Calculated properties

Within PBEsol, tetragonal LaAl$_2$Si$_2$ (I4/mmm, #139) is found to have a near-Fermi-level density of states (DOS, window half-width ≈ 0.4 eV) of 0.526 states/eV per atom.
phi-AgIn2 (I4/mcm) was studied in HSEsol, where its near-Fermi-level density of states (DOS, window half-width ≈ 0.4 eV) equals 0.324 states/eV per atom.
Within PBEsol, a Pt substitutional (PtAg) in cubic Ag (elemental silver) (Fm$\bar{3}$m, #225) (6.25% Pt substitution) is found to have a near-Fermi-level density of states (DOS, window half-width ≈ 0.4 eV) of 0.277 states/eV per atom.
Within PBEsol, a neutral Y monovacancy (VY) in rhombohedral Mg$_3$Y$_2$Cu (R$\bar{3}$m, #166) (24-atom supercell) is found to have a near-Fermi-level density of states (DOS, window half-width ≈ 0.4 eV) of 0.918 states/eV per atom.
rhombohedral Zr$_2$S$_3$ (R$\bar{3}$, #148) was studied in OFR2, where its near-Fermi-level density of states (DOS, window half-width ≈ 0.4 eV) equals 0.448 states/eV per atom.
Within AM05, a neutral Zn monovacancy (VZn) in tetragonal Mg$_5$Ag$_4$Zn (P4/mmm, #123) (40-atom supercell) is found to have a near-Fermi-level density of states (DOS, window half-width ≈ 0.4 eV) of 0.290 states/eV per atom.
Within rVV10, neutral Ge on the S site (GeS) (4-fold site) in orthorhombic GeS (germanium monosulfide) (Amm2, #38) (24-atom supercell) is found to have a near-Fermi-level density of states (DOS, window half-width ≈ 0.4 eV) of 0.226 states/eV per atom.
Within r2SCAN+D3(BJ), TaW3Se8 (Pmm2) is found to have a near-Fermi-level density of states (DOS, window half-width ≈ 0.4 eV) of 0.265 states/eV per atom.
Cu2GeSeTe2 (Cm) was studied in optPBE-vdW, where its near-Fermi-level density of states (DOS, window half-width ≈ 0.4 eV) equals 0.292 states/eV per atom.
Within HSE06, a Nb atom occupying a Ti lattice site (NbTi) (8-fold site) in hexagonal pentatitanium trisilicide (1 out of 30) is found to have a near-Fermi-level density of states (DOS, window half-width ≈ 0.4 eV) of 0.406 states/eV per atom.
When NpAs (Fm-3m) is measured, the ordered moment is 2.5 μB (for Np). B2 neptunium arsenide was studied in AM05, where its near-Fermi-level density of states (DOS, window half-width ≈ 0.4 eV) equals 2.546 states/eV per atom, its spin polarization ratio near the Fermi energy equals 88.05 % and its maximum atom-resolved spin moment equals 3.724 μB.
Within HSE06, monoclinic Ti$_2$TaNb$_8$ (C2/m, #12) is found to have a near-Fermi-level density of states (DOS, window half-width ≈ 0.4 eV) of 1.192 states/eV per atom.
A neutral Ni monovacancy (VNi) (next to 8 Ni and 4 Sb) in tetragonal Ni$_6$InSb (P4/mmm, #123) (32-atom supercell) was studied in PBEsol (remark: doubtful: the average over energy may be far from the value at the Fermi level itself, and can even change the other way), where its near-Fermi-level density of states (DOS, window half-width ≈ 0.4 eV) equals 0.896 states/eV per atom.
A Li atom occupying an Ag lattice site (LiAg) (site 2 of 3) in tetragonal Ca$_4$MgAg$_3$ (P4/mmm, #123) (1 out of 12) was studied in r2SCAN, where its near-Fermi-level density of states (DOS, window half-width ≈ 0.4 eV) equals 0.710 states/eV per atom.
Within r2SCAN, neutral Ge on the Mg site (GeMg) (site 2 of 3) in tetragonal Sr$_2$Mg$_4$InGe$_3$ (P$\bar{4}$m2, #115) (30-atom supercell) is found to have a near-Fermi-level density of states (DOS, window half-width ≈ 0.4 eV) of 0.219 states/eV per atom.
Within r2SCAN, a neutral Co monovacancy (VCo) (site 5 of 5) in orthorhombic TiTaRuCo$_5$ (Pmm2, #25) (32-atom supercell) is found to have a near-Fermi-level density of states (DOS, window half-width ≈ 0.4 eV) of 0.746 states/eV per atom, a spin polarization ratio near the Fermi energy of -70.04 %, a net spin magnetization integrated over the cell of 20.18 μB and a maximum atom-resolved spin moment of 1.627 μB.
Neutral Au on the Rh site (AuRh) in tetragonal Sc$_3$RhAu$_2$ (P4/mmm, #123) (24-atom supercell) was studied in r2SCAN, where its near-Fermi-level density of states (DOS, window half-width ≈ 0.4 eV) equals 0.646 states/eV per atom.
A neutral Pd vacancy (site 2 of 2) in TiPd6Ni (P4/mmm) (32-atom cell) was studied in r2SCAN, where its near-Fermi-level density of states (DOS, window half-width ≈ 0.4 eV) equals 0.761 states/eV per atom, its spin polarization ratio near the Fermi energy equals -21.10 % and its maximum atom-resolved spin moment equals 1.238 μB.
A Bi atom occupying a Sn lattice site (BiSn) in trigonal AuSnAs (P3m1, #156) (1 out of 9) was studied in r2SCAN+D3(BJ)-ATM, where its near-Fermi-level density of states (DOS, window half-width ≈ 0.4 eV) equals 0.461 states/eV per atom.
A Na atom occupying a Sr lattice site (NaSr) in tetragonal SrAuIn$_2$Ge (I4mm, #107) (1 out of 5) was studied in N12, where its near-Fermi-level density of states (DOS, window half-width ≈ 0.4 eV) equals 0.303 states/eV per atom.
A S atom occupying an O lattice site (SO) in trigonal CaAcOsO$_6$ (P312, #149) (1 out of 18) was studied in r2SCAN, where its near-Fermi-level density of states (DOS, window half-width ≈ 0.4 eV) equals 0.310 states/eV per atom, its spin polarization ratio near the Fermi energy equals 50.43 %, its net spin magnetization integrated over the cell equals 3 μB and its maximum atom-resolved spin moment equals 0.858 μB.
A Li atom occupying an Au lattice site (LiAu) (next to 10 Au and 2 Sn) in rhombohedral Au$_5$Sn (R32, #155) (1 out of 20) was studied in SOGGA, where its near-Fermi-level density of states (DOS, window half-width ≈ 0.4 eV) equals 0.289 states/eV per atom.
An Al atom occupying a Cu lattice site (AlCu) in tetragonal Ba$_2$CuZnO$_4$ (P4/mmm, #123) (1 out of 4) was studied in HSE06, where its near-Fermi-level density of states (DOS, window half-width ≈ 0.4 eV) equals 0.020 states/eV per atom.
A Ni atom occupying a Co lattice site (NiCo) in tetragonal SrCo$_2$C$_2$ (I4/mmm, #139) (1 out of 10) was studied in HSE06, where its near-Fermi-level density of states (DOS, window half-width ≈ 0.4 eV) equals 0.149 states/eV per atom.
Within rVV10, a Sc atom occupying a Ta lattice site (ScTa) (site 1 of 2) in 4Hb-tantalum diselenide (P6$_3$/mmc, #194) (1 out of 16) (remark: doubtful: the cells may differ in a second way, such as a distortion that only some of them made, so their differences needn't come from the stated change) is found to have a near-Fermi-level density of states (DOS, window half-width ≈ 0.4 eV) of 0.556 states/eV per atom.
orthorhombic PdCuAg$_6$ (Fmmm, #69) was studied in LDA (remark: doubtful), where its near-Fermi-level density of states (DOS, window half-width ≈ 0.4 eV) equals 0.321 states/eV per atom.
An Au atom occupying a Pd lattice site (AuPd) (next to 6 Ni and 6 Pd) in trigonal Co$_7$Pd$_2$Ni$_5$ (P3m1, #156) (25% Au substitution) was studied in r2SCAN+rVV10, where its near-Fermi-level density of states (DOS, window half-width ≈ 0.4 eV) equals 0.972 states/eV per atom, its spin polarization ratio near the Fermi energy equals -70.24 %, its net spin magnetization integrated over the cell equals 33.95 μB and its maximum atom-resolved spin moment equals 2.009 μB.
Within r2SCAN+SOC, a W atom occupying a Sc lattice site (WSc) in tetragonal ScHfSb (P4/nmm, #129) (1 out of 8) is found to have a near-Fermi-level density of states (DOS, window half-width ≈ 0.4 eV) of 0.729 states/eV per atom.
Within r2SCAN+D3(BJ), a neutral Zn vacancy (8-fold site) in BaMg6Zn4 (P-6m2) (33-atom cell) is found to have a near-Fermi-level density of states (DOS, window half-width ≈ 0.4 eV) of 0.410 states/eV per atom.
Within r2SCAN, a neutral Sn vacancy in Pd6Sn2Te (P-62m) (27-atom cell) is found to have a near-Fermi-level density of states (DOS, window half-width ≈ 0.4 eV) of 0.321 states/eV per atom.
A Fe atom occupying a Ni lattice site (FeNi) (site 2 of 3) in monoclinic MgHf$_2$Ni$_9$ (C2/m, #12) (1 out of 27) was studied in r2SCAN, where its near-Fermi-level density of states (DOS, window half-width ≈ 0.4 eV) equals 0.809 states/eV per atom, its spin polarization ratio near the Fermi energy equals -26.32 %, its net spin magnetization integrated over the cell equals 7.684 μB and its maximum atom-resolved spin moment equals 3.124 μB.
A W atom occupying a Pu lattice site (WPu) in rock salt plutonium monoantimonide (25% W substitution) was studied in PBEsol, where its near-Fermi-level density of states (DOS, window half-width ≈ 0.4 eV) equals 2.748 states/eV per atom, its spin polarization ratio near the Fermi energy equals 82.33 %, its net spin magnetization integrated over the cell equals 16.95 μB and its maximum atom-resolved spin moment equals 4.858 μB.